DFT results

Compound & Space group & System & Theory & Result & experiment \\
\hline
tetragonal P$_{3}$Y$_{2}$Zr & I4/mmm & +1% isotropic strain within the (001) plane & DFT-PBEsol & calculated bandgap energy 0.00 eV & - \\
tetragonal CeFeGe$_{3}$ & I4mm & +2% strain applied along the [001] axis & CHGNet 0.3.0 (machine-learned potential) & strain energy E$_{s}$ 1.112 meV atom⁻¹; σ$_{uniaxial}$ (tensile > 0) 0.980 GPa & - \\
zinc silicate phase II & - & - & DFT-PBEsol & volume 11.4 Å^3/atom & Zn2SiO4 (R-3): volume = 12.46 Å³/atom (diffraction) \\
orthorhombic ordered LiTa$_{0.5}$Nb$_{0.5}$O$_{3}$ & Amm2 & - & DFT-PBEsol & calculated direct band gap 3.475 eV & - \\
cubic LaPd$_{2}$ & Fd-3m & - & DFT-PBEsol & density of states within about 0.2 eV of the Fermi energy 0.487 states/eV per atom & - \\
Ba3MoS6 & C2/m & - & DFT-PBEsol & lowest zone-centre optic mode frequency (negative when imaginary) -148.8 cm⁻¹ & - \\
orthorhombic GdMoN$_{3}$ & Cmcm & - & DFT-HSE06 & net magnetization 1.40 μB per atom & - \\
rhombohedral AgGe$_{2}$InO$_{6}$ & R3 & - & SevenNet-0 (machine-learned potential) & lowest zone-centre optic mode frequency (negative when imaginary) 81.11 cm⁻¹ & - \\